DFT results

1. Na2NiZnO4 (P2/m), uniaxial strain ε = -1.2% along [100]: HSE06 (remark: doubtful) computed minimum direct band gap 1.411 eV
2. LiCuGa2Se2S2 (C2): r2SCAN+rVV10 mean atomic volume 20.4 Å³ per atom
3. In6P2AsSb3 (P3m1): HISS+SOC (remark: doubtful: the gap is so narrow that the bands may be crossed or inverted) computed minimum direct band gap 0.016 eV
4. cobalt monoboride (P63/mmc): PBEsol mean atomic volume 7.9 Å³ per atom [measured: CoB (Pnma): volume 7.86 Å³/atom (diffraction)]
5. TiNi (Pnma): PBEsol (remark: doubtful: the average over energy may be far from the value at the Fermi level itself, and can even change the other way) DOS within ~0.2 eV of EF 0.943 states/eV per atom
6. AgCu2Pt (I-4m2): HSE06 (remark: doubtful) mean Fermi speed 10.12 10⁵ m/s
7. SrLaCu2P2 (P-3m1): PET-OMAD-S (machine-learned potential) isotropic shear modulus μ (Hill approximation) 49.68 GPa, Hill-averaged Young's modulus 123.4 GPa, C11 159.8 GPa, C12 33.16 GPa, C13 57.59 GPa, C33 106.0 GPa
8. In2TiCl6 (C2/m): LMBJ electron band mass 1.81 mₑ
9. MnFeGa2 (Fm-3m): PBEsol+DMFT long-time d-shell moment in the paramagnet (maximum over sites) 2.837 μ_B, maximum equal-time d-shell moment 3.146 μ_B
10. CsLi2P (Pmmn): PET-OMat-S (machine-learned potential) lowest q = 0 optical phonon frequency ν_opt (minus sign if imaginary) 38.23 cm⁻¹
11. NaMgIrH6 (F-43m): r2SCAN (remark: without LO-TO splitting) top zone-centre optical mode 2161 cm⁻¹
12. ordered ThSi0.5Ge0.5Se (Immm): MACE-MPA-0 (machine-learned potential) (remark: doubtful: the cell and its end members may not have kept one structure) ΔH_mix relative to ThSiSe (I4/mmm) and ThGeSe (I4/mmm) -0.181 meV/atom
13. MgLu2O4 (Cmce): HSE06+BSE refractive index at λ = 589 nm from the Bethe–Salpeter equation 2.092
14. Pb2CdTeO6 (Fm-3m): PBEsol enthalpy of formation -1.13 eV/atom
15. Cd3Mg3S5Te (P3m1): SevenNet-0 (machine-learned potential) isotropic shear modulus μ (Hill approximation) 14.56 GPa, Hill-averaged Young's modulus 39.64 GPa, C11 67.28 GPa, C12 39.23 GPa, C13 34.61 GPa, C33 78.50 GPa
16. TlCu3O2 (P-3m1): MACE-MPA-0 (machine-learned potential) enthalpy of formation -0.54 eV/atom
17. Mg2Pt6C (Fm-3m): PET-MAD-S 1.6 (machine-learned potential) (remark: without LO-TO splitting) top zone-centre optical mode 542 cm⁻¹
18. BaSnSb2O8 (P-3m1): WC electron band mass 0.33 mₑ
19. Hf2TaN (Cmmm), lattice parameters set to Hf2ZrN values: r2SCAN+SOC (remark: doubtful) mean Fermi speed 3.748 10⁵ m/s
20. Hf4TiS6Se4 (P3m1), +1% uniaxial strain along [1-100], other dimensions held: r2SCAN+D3(BJ) lowest q = 0 optical phonon frequency ν_opt (minus sign if imaginary) 12.62 cm⁻¹
21. lanthanum indate (P63/mmc), uniaxial strain ε = -2% along [11-20]: PBEsol (remark: without LO-TO splitting) top zone-centre optical mode 616 cm⁻¹
22. strontium metavanadate (C2/m), pressurized to 6 GPa: r2SCAN+D3(BJ) (remark: without LO-TO splitting) top zone-centre optical mode 934 cm⁻¹
23. Mg4Zn4S5Se3 (R3m): LDA (remark: doubtful: it includes the strain energy of another functional's geometry) enthalpy of formation -1.07 eV/atom
24. Sn2TiSe4Te2 (C2/m): HSE06+D3(BJ) (remark: doubtful: it relaxed to a cell whose proportions differ from the given one's by over 8%) mean atomic volume 24.9 Å³ per atom